Calculated properties

Formula, Symmetry, System, Theory, Remark, Result, measured
cubic Mg₄Te₃SO₁₆, No. 215, -, DFT-PBEsol, doubtful: the cell and its end members may not have kept one structure, energy relative to the composition-weighted average of MgSO₄ and MgTeO₄ in their F4̄3m forms 9.155 meV atom⁻¹, -
HgCd₂MgTe₄, -, "(112̄0)-oriented slab, thickness ≈ 9 Å, Se substituted for the outermost Te", HSEsol, -, calculated band-gap energy 1.82 eV, -
trigonal diiron silicide (Fe₂Si), No. 164, "substitutional Pd impurity at the Si site (PdSi), 1/12 substitution", rMGGAC, -, N(E) within ~0.4 eV of EF 0.717 states/eV per atom; spin polarization near the Fermi level -40.43 %; total spin moment ms of the cell 49.08 μB; highest spin magnetic moment among all atomic sites 2.739 μB, -
triclinic HgHI, No. 1, "nanosheet, 2-layer slab", HSEsol, -, calculated band-gap energy 2.42 eV, -
trigonal CuAs₂Se, No. 156, "nanosheet, 2-layer slab", DFT-r2SCAN, -, N(E) within ~0.2 eV of EF 0.401 states/eV per atom, -
johachidolite (AlCaB₃O₇), -, "neutral Al-on-B antisite (AlB) (site 2 of 2), 48-site supercell", DFT-PBEsol, -, calculated largest gap near EF 5.166 eV; calculated energy separation between the highest filled and lowest empty states 5.166 eV, -
cubic Co₇Mn, No. 225, "neutral Co monovacancy (VCo) (next to 10 Co and 2 Mn), in the cobalt-rich limit, using a cell of 32 atoms", r²SCAN+rVV10, -, E_f 1.87 eV, -
rhombohedral CrScSr₃O₆, No. 167, "substitutional P impurity at the O site (PO), 1/24 substitution", DFT-r2SCAN, not the ground state, total spin moment ms of the cell 11 μB; highest spin magnetic moment among all atomic sites 2.476 μB, -
tetragonal NiIrBaAs₂, No. 119, "neutral Ba monovacancy (VBa), 25-atom supercell, referenced to the pure elements", DFT (LDA), doubtful: it includes the strain energy of another functional's geometry, E_f 2.92 eV, -
monoclinic Hg₂MgSeTe₂, No. 8, -, HISS+SOC, -, calculated band-gap energy 0.89 eV, -
Ga5NPAs3, Imm2, "(010) surface, 7.6 Å film", WC, -, calculated Eg^dir 0.204 eV, -
NbCo2Al3, P4/mmm, "(110) surface, 6.0 Å film", DFT-HSE06, -, calculated band-gap energy 0.00 eV, -
Heusler FeCo₂Si, -, "substitutional W impurity at the Fe site (WFe), 1/8 substitution", DFT-r2SCAN, -, "cell parameter a 5.630 angstrom; ⟨dNN⟩ (dopant site, 8-fold coordination) 2.490 angstrom; ΔV_atom/V_atom 1.760 %", -
trigonal ZrSc₃Ge₂C₂, No. 156, "substitutional Mg impurity at the Sc site (MgSc) (site 1 of 3), 1/12 substitution", HSEsol, -, N(E) within ~0.4 eV of EF 0.231 states/eV per atom, -
Fe2CoNi3, P-3m1, "(10-10) surface, 6.4 Å film", DFT-PBEsol, -, ⟨dNN⟩ 2.396 angstrom; extent of the slab's atomic coordinates along the surface normal 5.526 angstrom; minimum interatomic distance 2.374 angstrom, -
tetragonal Ir₅ZrP, No. 123, "substitutional Na impurity at the Zr site (NaZr), 1/4 substitution", PBEsol+SOC, -, N(E) within ~0.4 eV of EF 0.727 states/eV per atom, -
trigonal Zn₂Ni₃Zr, No. 164, -, HSEsol, -, N(E) within ~0.4 eV of EF 0.481 states/eV per atom, -
rhombohedral WNbS₄, No. 160, -, HISS, -, N(E) within ~0.4 eV of EF 0.304 states/eV per atom, -
kotulskite (palladium monotelluride), No. 194, "(101̄0)-oriented surface, 7.2 Å thick layer", DFT-r2SCAN, -, surface energy σ 0.41 J m⁻², -
orthorhombic ZnMgO₂, No. 65, -, DFT-r2SCAN, -, calculated largest gap near EF 2.548 eV; calculated energy separation between the highest filled and lowest empty states 2.548 eV, "ZnMgO2 (alloy, P63mc): band gap = 4.5 eV (film)"
LaRh2ZnSi, P4/nmm, "neutral H interstitial, 30-atom cell, from the pure elements", r²SCAN-L, doubtful: it includes the strain energy of another functional's geometry, E_f 0.09 eV, -
orthorhombic IrTaSi, No. 62, "substitutional Sc impurity at the Ta site (ScTa), 1/8 substitution", DFT-PBEsol, -, substitution energy -0.88 eV, -
tetragonal IrLaSbO, No. 129, -, HSEsol+SOC, -, N(E) within ~0.2 eV of EF 0.274 states/eV per atom, -
Fe5Pt2PdNi2, P4/mmm, "(110) surface, 7.4 Å film", DFT-HSE06, doubtful: it includes the strain energy of another functional's geometry, surface energy σ 1.90 J m⁻², -